1. TeO2 (tellurium(IV) oxide) (P43212), (001) plane strained biaxially by -0.8%: DFT-PBE cell volume per atom 16 Å³ per atom [measured: unstrained TeO2 (P41212): volume = 14.66 Å³/atom (diffraction)]